Computed values

Within MACE-MPA-0 (machine-learned potential), Cu2In2O5 in P63/mmc is found to have a Hill-averaged shear modulus GH of 25.44 GPa, a modulus of elasticity (Hill average) of 71.46 GPa, an elastic constant C11 of 187.5 GPa, an elastic constant C12 of 148.0 GPa, an elastic constant C13 of 93.45 GPa and an elastic constant C33 of 132.9 GPa.

Within MACE-MPA-0 (machine-learned potential), HfSnS4 in Pc is found to have a Hill-averaged shear modulus GH of 24.28 GPa, a modulus of elasticity (Hill average) of 62.68 GPa, a polycrystalline Poisson's ratio ν (Hill average) of 0.291, a longitudinal wave speed cL in a polycrystal of 3.813 km/s, a polycrystalline shear wave velocity of 2.071 km/s and a θD^el of 250.1 K.

Within PBE+D3(BJ), Bi2O2Te in I4/mmm (on the lattice of Bi2O2Se) is found to have a Hill-averaged shear modulus GH of 52.61 GPa, a modulus of elasticity (Hill average) of 136.4 GPa, an elastic constant C11 of 182.3 GPa, an elastic constant C12 of 111.1 GPa, an elastic constant C13 of 76.25 GPa and an elastic constant C33 of 138.7 GPa.

In3PAsSb in Cm was studied in PBE+D4, where its Hill-averaged shear modulus GH equals 24.64 GPa, its modulus of elasticity (Hill average) equals 63.90 GPa, its polycrystalline Poisson's ratio ν (Hill average) equals 0.296, its empirically estimated Vickers hardness equals 3.721 GPa, its longitudinal wave speed cL in a polycrystal equals 3.997 km/s and its polycrystalline shear wave velocity equals 2.150 km/s.

Within MACE-MPA-0 (machine-learned potential), tetragonal germania is found to have a Hill-averaged shear modulus GH of 129.6 GPa, a modulus of elasticity (Hill average) of 320.8 GPa, an elastic constant C11 of 275.2 GPa, an elastic constant C12 of 139.2 GPa, an elastic constant C13 of 146.4 GPa and an elastic constant C33 of 474.8 GPa. Experiment gives GeO2 (P42/mnm) a shear modulus of 150.8 GPa (rutile structure, 298 K, isotropic average), a Young's modulus of 378 GPa (tetragonal, isotropic average), a C11 of 337.2 GPa (rutile structure, 298 K), a C12 of 188.2 GPa (single crystal, ultrasonics), a C13 of 187.4 GPa (rutile structure, 298 K) and a C33 of 599.4 GPa (single crystal, ultrasonics).

Within EAM (force field), Ni4Pd in Immm is found to have a Hill-averaged shear modulus GH of 61.21 GPa and a modulus of elasticity (Hill average) of 162.2 GPa.

Within EAM (force field), TiAlCu2 in P4mm (remark: doubtful: it relaxed to a cell whose proportions differ from the given one's by over 8%) is found to have a Hill-averaged shear modulus GH of 25.43 GPa, a modulus of elasticity (Hill average) of 69.45 GPa, an elastic constant C11 of 115.8 GPa, an elastic constant C12 of 66.56 GPa, an elastic constant C13 of 82.83 GPa and an elastic constant C33 of 86.26 GPa.

ScGaN2 in P4/mmm, No. 123 (at the lattice parameters of ScAlN2) was studied in PW91, where its Hill-averaged shear modulus GH equals 164.8 GPa, its modulus of elasticity (Hill average) equals 408.1 GPa, its elastic constant C11 equals 497.8 GPa, its elastic constant C12 equals 126.3 GPa, its elastic constant C13 equals 158.8 GPa and its elastic constant C33 equals 458.4 GPa.